Calculated properties

formula	space group	system	method	remark	result	observed
WSiO4	I4_1md	-	GGA-PBEsol	-	volume 9.4 Å³/atom	-
ordered Zn0.5Cd0.5Al2O4	C2/m	-	HSE	-	energy of formation -2.47 eV/atom	-
ordered AlSBr0.25Cl0.25I0.5	P1	-	GW (G0W0@r2SCAN)	-	theoretical band gap 4.07 eV	-
Ga2InP3	I-4m2	ε_biax = -1.2% in the (001) plane	PET-OMat-S (machine-learned potential)	-	energy relative to the unstrained cell 2.280 meV/atom; mean in-plane stress, positive in tension -1.369 GPa	-
Zn5MgS2Se4	Cm	-	optB86b-vdW	doubtful: it includes the strain energy of another functional's geometry	energy of formation -0.85 eV/atom	-
Cu4HgO5	I4/m	-	MACE-MPA-0 (machine-learned potential)	without LO-TO splitting	top optical phonon 535 cm-1	-
YNiSb	P63/mmc	-	GGA-PBEsol	-	shear modulus (Hill average) 41.95 GPa; Young's modulus (Hill average) 110.2 GPa; elastic constant C11 185.6 GPa; elastic constant C12 110.8 GPa; elastic constant C13 66.63 GPa; elastic constant C33 101.1 GPa	-
ScAl2N3	Cmc21	-	r²SCAN	-	volume 11.5 Å³/atom	-
HfZrSnTe6	P3m1	-	r²SCAN	-	density of states within about 0.2 eV of the Fermi level 0.209 states/eV per atom	-
AgCNS	Pnnm	ε_biax = +0.75% in the (001) plane	MACE-MPA-0 (machine-learned potential)	-	volume 21.9 Å³/atom	unstrained AgCNS (Pnnm): volume 20.16 Å³/atom (diffraction)
SnRh2Cr	I4/mmm	under uniaxial strain of +2% in the [110] direction	optB86b-vdW	-	net moment 0.00 μB/atom	-
Ga3NPAs	P3m1	P = 10 GPa	PET-OMat-S (machine-learned potential)	-	volume 16.8 Å³/atom	-